[PET-OMat-S (machine-learned potential)] InAuTe2 [P3m1, #156]: G_Hill = 8.97 GPa, Young's modulus E in the Hill approximation = 24.76 GPa, c11 = 61.09 GPa, c12 = 41.59 GPa, c13 = 15.05 GPa, c33 = 53.34 GPa
[DFT-PBE] In2ZnSiO6 [P-6m2, #187]: G_Hill = 18.34 GPa, Young's modulus E in the Hill approximation = 52.12 GPa, c11 = 183.5 GPa, c12 = 176.6 GPa, c13 = 82.21 GPa, c33 = 92.97 GPa
[DFT-PBE] cristobalite-type AlPO4 [I-4, #82]: G_Hill = 22.70 GPa, Young's modulus E in the Hill approximation = 49.53 GPa, c11 = 67.41 GPa, c12 = -28.46 GPa, c13 = 13.38 GPa; vs experimental value: AlPO4 (berlinite, P3121): shear modulus = 33 GPa (298 K, isotropic average, constant electric field)
[GFN1-xTB (tight binding)] MoTiS4 [P-6m2, #187] (remark: doubtful: it relaxed to a cell whose proportions differ from the given one's by over 8%): G_Hill = 18.71 GPa, Young's modulus E in the Hill approximation = 50.35 GPa, c11 = 139.0 GPa, c12 = 49.66 GPa, c13 = 15.09 GPa
[DFT-PBEsol] BiAuBa [P63/mmc, #194], in the BaAgBi lattice: G_Hill = 23.91 GPa, Young's modulus E in the Hill approximation = 60.37 GPa, c11 = 98.38 GPa, c12 = 46.43 GPa, c13 = 20.28 GPa, c33 = 47.69 GPa
[rigid-ion Morse (force field)] rocksalt BaO: G_Hill = 29.22 GPa, Young's modulus E in the Hill approximation = 74.94 GPa, c11 = 137.9 GPa, c12 = 17.12 GPa, c44 = 17.12 GPa, Poisson's ratio νH in the Hill approximation = 0.282; vs experimental value: shear modulus = 36.7 GPa (rock salt, 280 K, adiabatic, Hill average of single-crystal constants, ultrasonic pulse), C11 = 126 GPa, C12 = 50 GPa (experimental value quoted from Madelung's handbook), C44 = 34 GPa (single crystal, single-crystal ultrasonics), Poisson's ratio = 0.282 (rock salt, 280 K, adiabatic, Hill average of single-crystal constants, ultrasonic pulse)
[SevenNet-l3i5 (machine-learned potential)] ordered HgS0.5Se0.5 [P4/nmm, #129]: G_Hill = 14.50 GPa, Young's modulus E in the Hill approximation = 39.77 GPa, c11 = 78.26 GPa, c12 = 39.11 GPa, c13 = 43.30 GPa, c33 = 59.70 GPa
[PET-OMAD-S+D3(BJ) (machine-learned potential)] As2STe2 [R3m]: G_Hill = 21.60 GPa, Young's modulus E in the Hill approximation = 57.71 GPa, c11 = 88.50 GPa, c12 = 46.84 GPa, c13 = 50.80 GPa, c33 = 62.43 GPa
[PET-OMat-S (machine-learned potential)] NbW [Pm-3m, #221]: G_Hill = 56.06 GPa, Young's modulus E in the Hill approximation = 155.4 GPa, c11 = 334.1 GPa, c12 = 172.7 GPa, c44 = 43.76 GPa, Poisson's ratio νH in the Hill approximation = 0.386
[SevenNet-0 (machine-learned potential)] Sn2LaNaO6 [Imm2, #44]: G_Hill = 53.54 GPa, Young's modulus E in the Hill approximation = 141.8 GPa, Poisson's ratio νH in the Hill approximation = 0.324, longitudinal wave velocity of the polycrystalline aggregate = 5.767 km s⁻¹, vt (polycrystal) = 2.944 km s⁻¹, Debye temperature (elastic) = 414.3 K
[SevenNet-0 (machine-learned potential)] α-Sn [Fd-3m, #227]: G_Hill = 11.89 GPa, Young's modulus E in the Hill approximation = 32.19 GPa, c11 = 49.89 GPa, c12 = 30.07 GPa, c44 = 13.43 GPa, Poisson's ratio νH in the Hill approximation = 0.354; vs experimental value: C11 = 69 GPa (cubic, single crystal), C12 = 29.3 GPa (gray tin, 300 K), C44 = 32 GPa (inelastic neutron scattering data); Sn (I41/amd): shear modulus = 18 GPa (cast); Sn (tetragonal, I41/amd): Young's modulus = 49.9 GPa; Sn (β (white), I41/amd): Poisson's ratio = 0.332
[PET-OMat-S (machine-learned potential)] AuCdGe8 [Cmmm]: G_Hill = 13.58 GPa, Young's modulus E in the Hill approximation = 37.73 GPa
[DFT (LDA)] In2SeS [R3m]: G_Hill = 18.67 GPa, Young's modulus E in the Hill approximation = 48.05 GPa, c11 = 76.27 GPa, c12 = 27.32 GPa, c13 = 22.25 GPa
[PET-OMAD-S (machine-learned potential)] W2C [Pnnm, #58]: G_Hill = 140.5 GPa, Young's modulus E in the Hill approximation = 368.8 GPa, structural energy difference relative to the Pbcn form = -6.51 meV/atom, Poisson's ratio νH in the Hill approximation = 0.313, longitudinal wave velocity of the polycrystalline aggregate = 5.493 km s⁻¹, vt (polycrystal) = 2.868 km s⁻¹; vs experimental value: W2C (P-31m): Poisson's ratio = 0.286 (polycrystal); W2C (close-packed hexagonal, P63/mmc): Young's modulus = 421 GPa
[MACE-MPA-0+D3(BJ) (machine-learned potential)] In8Se7S [Cm]: G_Hill = 14.63 GPa, Young's modulus E in the Hill approximation = 37.11 GPa, Poisson's ratio νH in the Hill approximation = 0.268
[DFT-PBE] rocksalt MgS [Fm-3m, #225]: G_Hill = 52.25 GPa, Young's modulus E in the Hill approximation = 127.2 GPa, c11 = 140.7 GPa, c12 = 41.88 GPa, c44 = 54.23 GPa
[PET-OMat-S (machine-learned potential)] Hf2W3Si10 [C2/m, #12]: G_Hill = 107.8 GPa, Young's modulus E in the Hill approximation = 267.3 GPa, Poisson's ratio νH in the Hill approximation = 0.240, longitudinal wave velocity of the polycrystalline aggregate = 5.917 km s⁻¹, vt (polycrystal) = 3.459 km s⁻¹, Debye temperature (elastic) = 467.0 K
[PET-OMat-S (machine-learned potential)] Pd2Co2GeSi3 [Pm, #6]: G_Hill = 72.15 GPa, Young's modulus E in the Hill approximation = 188.1 GPa, Poisson's ratio νH in the Hill approximation = 0.303, longitudinal wave velocity of the polycrystalline aggregate = 5.877 km s⁻¹, vt (polycrystal) = 3.123 km s⁻¹, Debye temperature (elastic) = 434.4 K
[Stillinger-Weber (force field)] ordered Hg0.2Cd0.8S [R3m, #160]: G_Hill = 37.62 GPa, Young's modulus E in the Hill approximation = 93.99 GPa, c11 = 115.0 GPa, c12 = 38.00 GPa, c13 = 34.14 GPa, c33 = 120.0 GPa
[PET-MAD-S 1.6 (machine-learned potential)] MgCdSn3Se5 [Cm, #8]: G_Hill = 9.82 GPa, Young's modulus E in the Hill approximation = 27.35 GPa, Poisson's ratio νH in the Hill approximation = 0.393, longitudinal wave velocity of the polycrystalline aggregate = 3.099 km s⁻¹, vt (polycrystal) = 1.301 km s⁻¹, Debye temperature (elastic) = 149.0 K
[DFT (LDA)] zincblende GaAs: G_Hill = 44.91 GPa, Young's modulus E in the Hill approximation = 112.2 GPa, c11 = 116.4 GPa, c12 = 53.73 GPa, c44 = 57.16 GPa; vs experimental value: shear modulus = 46.6 GPa, Young's modulus = 120 GPa (zincblende), C11 = 119 GPa (cubic, 298 K), C12 = 54 GPa (zincblende, 298 K), C44 = 59.5 GPa (zinc blende, single crystal, 300 K)
[GFN1-xTB (tight binding)] SnSi2Ge3 [Cc, #9]: G_Hill = 34.02 GPa, Young's modulus E in the Hill approximation = 88.71 GPa, frequency of the highest optical mode at Γ in the computed cell = 350.0 1/cm, ΔE vs. Imm2 order = -2.746 meV/atom
[GFN1-xTB (tight binding)] WSi3C4 [P3m1, #156] (remark: doubtful: the cell is unstable against strain in DFT): G_Hill = 82.85 GPa, Young's modulus E in the Hill approximation = 216.6 GPa, c11 = 294.9 GPa, c12 = 129.5 GPa, c13 = 109.8 GPa, c33 = 410.9 GPa
[DFT-PBE] Sn2Ag [Fm-3m, #225]: G_Hill = 3.57 GPa, Young's modulus E in the Hill approximation = 10.47 GPa, c11 = 70.00 GPa, c12 = 45.60 GPa, c44 = 1.04 GPa, Poisson's ratio νH in the Hill approximation = 0.468
[DFT-PBE] LaSi2TaO8 [I-4m2, #119]: G_Hill = 68.17 GPa, Young's modulus E in the Hill approximation = 181.4 GPa, c11 = 321.6 GPa, c12 = 47.10 GPa, c13 = 120.0 GPa
[SevenNet-0 (machine-learned potential)] RhW [P-6m2, #187]: G_Hill = 50.27 GPa, Young's modulus E in the Hill approximation = 142.9 GPa, c11 = 341.9 GPa, c12 = 292.4 GPa, c13 = 221.6 GPa, c33 = 584.3 GPa
[PET-OMAD-S (machine-learned potential)] PbCaTe2 [P4/mmm, #123]: G_Hill = 21.75 GPa, Young's modulus E in the Hill approximation = 55.42 GPa, c11 = 69.01 GPa, c12 = 42.39 GPa, c13 = 10.23 GPa, c33 = 103.8 GPa
[PET-OMat-S (machine-learned potential)] zinc-blende BeS [F-43m]: G_Hill = 64.97 GPa, Young's modulus E in the Hill approximation = 158.1 GPa, c11 = 155.8 GPa, c12 = 61.44 GPa, c44 = 80.50 GPa, Poisson's ratio νH in the Hill approximation = 0.216
[MACE-MPA-0 (machine-learned potential)] Sn2GeSi5 [Cm]: G_Hill = 30.64 GPa, Young's modulus E in the Hill approximation = 79.51 GPa, Poisson's ratio νH in the Hill approximation = 0.297, empirically estimated Vickers hardness = 4.627 GPa, longitudinal wave velocity of the polycrystalline aggregate = 5.241 km s⁻¹, vt (polycrystal) = 2.815 km s⁻¹
[PET-OMat-S (machine-learned potential)] ScInN2 [P-3m1]: G_Hill = 111.1 GPa, Young's modulus E in the Hill approximation = 275.6 GPa, c11 = 346.3 GPa, c12 = 101.6 GPa, c13 = 86.34 GPa, c33 = 350.7 GPa
[PET-OMAD-S (machine-learned potential)] TaP [P-6m2, #187], in the MoP lattice: G_Hill = 142.2 GPa, Young's modulus E in the Hill approximation = 368.2 GPa, c11 = 368.2 GPa, c12 = 200.9 GPa, c13 = 273.1 GPa, c33 = 586.0 GPa
[PET-OMat-S (machine-learned potential)] Al2PAs [P-4m2]: G_Hill = 42.58 GPa, Young's modulus E in the Hill approximation = 107.1 GPa, c11 = 139.3 GPa, c12 = 28.22 GPa, c13 = 54.18 GPa, c33 = 112.7 GPa